First-principles data

AgGaSSe (#24), Sb_Se, doped with 10% antimony by HSE06 (remark: doubtful) → theoretical widest gap near the Fermi level 0.796 eV; vs measured: AgGaSSe (alloy, I-42d): band gap = 2.33 eV (nanostructure, UV-vis absorption edge extrapolation)
Ba2CaAu3Sn4 (#115), neutral O_i, 30-atom supercell, referenced to the pure elements by HSE06 (remark: doubtful: it includes the strain energy of another functional's geometry) → formation energy -2.88 eV